Simulation summary

| compound | space group | case | method | remark | result | experimental value |
|---|---|---|---|---|---|---|
| Hf3Pt2NiAl3 | P-62m | - | hybrid DFT (HSE06) | - | heat of formation -1.02 eV/atom | - |
| FeCo2Ga | Fm-3m | biaxially strained by -0.8% in the (001) plane | PET-OMat-S (machine-learned potential) | - | average volume per atom 11.6 Å3/atom | unstrained FeCo2Ga (Fm-3m): volume = 11.80 Å³/atom (diffraction) |
| cubic trisilicon tetranitride | - | uniaxially strained by -0.8% along [110] | DFT (PBEsol) | doubtful | hole effective mass (harmonic mean over directions) 0.757 m0 | - |
| Cs2AgAuSe2 | P-6m2 | - | LDA+SOC | - | lowest zone-center optical phonon frequency (negative if imaginary) 38.46 cm^-1 | - |